Simulation summary

## hexagonal K₂Zn₂AlAs₃ (#186)
HSE06 results
calculated least direct gap: 1.14 eV

## tetragonal SrSb₂SeF (#139)
r2SCAN+rVV10 results
density: 5.69 g/cm³
energy above competing phases: 24 meV/atom
cohesive energy: 4.00 eV/atom
states at Fermi level: 0.10 per eV per atom

## cubic MgTe₃ (#229)
r2SCAN, from the optical spectrum results
plasma energy of the free electrons: 8.06 eV

## tetragonal YCuSi (#109)
r²SCAN results
density: 5.33 g/cm³
energy above competing phases: 32 meV/atom
cohesive energy: 4.93 eV/atom
states at Fermi level: 0.58 per eV per atom

## orthorhombic PbI₂ (#51)
r2SCAN+rVV10 results
volume: 42.9 Å³ per atom
experiment: PbI2 (R-3m): volume = 41.84 Å³/atom (diffraction)

## stannite Cu₂CdSiTe₄, temperature: 600, doping: 20
a constant relaxation time in r2SCAN results
Seebeck coefficient with 10²⁰ electrons per cm³ at 600 K from the bands alone: -120 μV/K
Seebeck coefficient with 10²⁰ holes per cm³ at 600 K from the bands alone: 244 μV/K

## monoclinic LaIBr₂ (#11)
r2SCAN+rVV10 results
density: 5.31 g/cm³
energy above competing phases: 1 meV/atom
cohesive energy: 4.29 eV/atom

## ScTaO3F2 (Pba2)
r²SCAN results
formation energy: -3.61 eV per atom

## tetragonal Tl₂PdCl₄ (#123)
r2SCAN+rVV10 results
density: 5.26 g/cm³
energy above competing phases: 11 meV/atom
cohesive energy: 3.07 eV/atom

## Cs2AuScI6 (P4/mmm)
rev-vdW-DF2 results
volume: 40.6 Å³ per atom

## Zn2InSi2As5 (C2221)
r2SCAN+rVV10 results
calculated Kane energy of the transition across the least direct gap: 9.63 eV

## tetragonal Cu₂BeGeS₄ (#121), temperature: 300
r²SCAN results
lattice thermal conductivity in its best direction at 300 K by the Boltzmann equation in r2SCAN: 9.54 W/(m K)
mean lattice thermal conductivity with one isotope of each element at 300 K by the Boltzmann equation in r2SCAN: 9.38 W/(m K)
share of the heat-carrying phonons' scattering that is by four-phonon collisions at 300 K by the Boltzmann equation in r2SCAN: 11 %
free path beyond which half of the heat is carried at 300 K by the Boltzmann equation in r2SCAN: 127.0 nm